ScYCTe (#187) / DFT (r2SCAN) (remark: doubtful) / ab-plane electron-phonon resistivity at 300 K: 60.44 uOhm cm / e-ph resistivity at 300 K (I ∥ c): 301.3 uOhm cm / electron-phonon coupling parameter: 0.231 / electron MFP at 300 K: 7.749 nm
InLiGe₂O₆ (#146) / r²SCAN+rVV10 / theoretical electronic band gap: 2.76 eV
Co₄SiGe (#74), using the Pd₄SiGe cell parameters / DFT (r2SCAN) / theoretical electronic band gap: 0.00 eV
ε-In₂S₃, biaxially strained by -2% in the (11-20) plane / hybrid DFT (HSE06) / theoretical min. direct gap: 1.787 eV / strain energy per atom: 6.825 meV atom⁻¹ / avg. in-plane stress (+ = tension): -2.519 GPa; vs lab value: unstrained In2S3 (β, I41/amd): smallest direct gap 2.0 eV (300 K, optical)
Rb₂Cs₂OAt₂ (#139) / DFT (r2SCAN) / average electron effective mass: 0.31 m_e
NbFr₂OF₅ (#107), uniaxial strain ε = -4.5% along [100] / DFT (r2SCAN) / static εr: 6.3
MoCrTa₄Ti₄ (#2), biaxially strained by -3.6% in the (001) plane / DFT (PBEsol) (remark: without LO-TO splitting) / top zone-centre optical mode: 260 cm^-1
YRh2PtB (P4/mmm), on the lattice of LaRh2PtB / DFT (r2SCAN) (remark: doubtful) / ab-plane electron-phonon resistivity at 300 K: 14.55 uOhm cm / e-ph resistivity at 300 K (I ∥ c): 35.91 uOhm cm / electron-phonon coupling parameter: 0.060 / electron MFP at 300 K: 90.89 nm
NiScGe (#186), using the ScNiSn cell parameters / DFT (PBEsol) / c-axis resistivity–mean free path product: 7.580 10⁻¹⁶ Ω m²
SrIn4AgPd2 (Immm) / r²SCAN+SOC / formation energy from the elements: -0.52 eV atom⁻¹
Zn₂NaCsP₂ (#164) / evGW@r²SCAN / theoretical min. direct gap: 1.920 eV
Zn₄RhSc (#216), uniaxial strain ε = -1.2% along [001] / PBEsol+DMFT (remark: doubtful: differences from other cells or methods may come from unequal k-meshes, smearings or other settings) / theoretical electronic band gap: 0.28 eV
ReB2-type RuB2 (P63/mmc), +1% uniaxial strain along [0001] / PBEsol+DMFT / largest paramagnetic-state d-shell local moment at long times: 0.072 μB / largest instantaneous d-shell moment m_inst: 1.532 μB / m*/m_band: 1.105
Ni₂LaMgAs₂ (#164) / LDA (VWN) / DOS within ~0.2 eV of EF: 0.520 states/eV per atom
Zn₂HgMg₂Se₅ (#119), at 2 GPa / DFT (PBEsol) / average volume per atom: 24.2 Å³/atom
AlCrMnW (#216) / hybrid DFT (HSE06) (remark: doubtful) / bulk modulus: 125 GPa
AlGa₂PAs₂ (#119) / MS2 (remark: doubtful: it includes the strain energy of another functional's geometry) / formation energy from the elements: -0.44 eV atom⁻¹
monoclinic Ga₂S₃, (001) plane strained biaxially by +2.4%, remaining dimensions unchanged / DFT (r2SCAN) / strain energy per atom: 5.781 meV atom⁻¹ / avg. in-plane stress (+ = tension): 1.638 GPa
BVO₄ (#82) / HSE06+BSE / ground-state direct-exciton binding energy: 1.717 eV / optical gap (lowest bright exciton): 3.232 eV / 589 nm refractive index with excitonic contributions included: 1.985
GaCd₂CuSe₄ (#121) / DFT (PBEsol) / lowest q = 0 optical phonon frequency ν_opt (minus sign if imaginary): 48.97 cm^-1 / lattice thermal conductivity at 300 K, averaged over x, y and z: 4.537 W/(m·K) / lattice contribution to the thermal conductivity normal to the c axis at 300 K: 4.655 W/(m·K) / κL along the c axis at 300 K: 4.299 W/(m·K) / mean phonon thermal conductivity κph at 300 K, excluding phonon-isotope scattering: 4.588 W/(m·K)
Al₄Ta₂Ti (#139) / r²SCAN+SOC / average volume per atom: 17.0 Å³/atom
Zn₂Cd₃S₄Te (#160) / DFT (PBEsol) / average volume per atom: 24.2 Å³/atom
Mg₃BN₃ (#123), uniaxial strain ε = +1.2% along [110] / PET-OMat-S (machine-learned potential) / average volume per atom: 11.0 Å³/atom; vs lab value: unstrained Mg3BN3 (P63/mmc): volume 12.46 Å³/atom (diffraction)
Zr₄CO₃ (#221) / MS2 / average volume per atom: 12.1 Å³/atom
BeCd3S4 (P-43m), -0.5% biaxial strain in the (001) plane / BLYP+D3(BJ) (remark: without LO-TO splitting) / top zone-centre optical mode: 487 cm^-1
WTi₂B₂ (#127) / DFT (r2SCAN) / formation energy from the elements: -0.69 eV atom⁻¹
Ga₂Ca₃P₄ (#15) / hybrid DFT (HSE06) / theoretical min. direct gap: 1.793 eV
PdCs₂Te₂ (#71) / DFT (r2SCAN) / ρ_calc: 5.327 g/cm3 / nearest-neighbor distance averaged over all atoms: 3.146 Å / lattice parameter a: 4.094 Å / b lattice parameter: 8.440 Å / lattice constant c: 11.32 Å / mean distance between the tellurium site and the 2 closest atoms: 2.677 Å
cubic CdS (#216), (110) plane strained biaxially by +1%, remaining dimensions unchanged / DFT (PBEsol) / strain energy per atom: 1.634 meV atom⁻¹ / avg. in-plane stress (+ = tension): 1.332 GPa
MgCN₂ (#166), at 12 GPa / AM05 / theoretical min. direct gap: 4.782 eV
SiGeSb (#164) / DFT (r2SCAN) / ρ_calc: 4.006 g/cm3 / nearest-neighbor distance averaged over all atoms: 2.440 Å / lattice parameter a: 3.997 Å / lattice constant c: 13.33 Å / mean distance between the silicon site and the 4 closest atoms: 2.530 Å
TaNi2Si3 (P-4m2) / SevenNet-l3i5 (machine-learned potential) / lowest q = 0 optical phonon frequency ν_opt (minus sign if imaginary): 128.0 cm^-1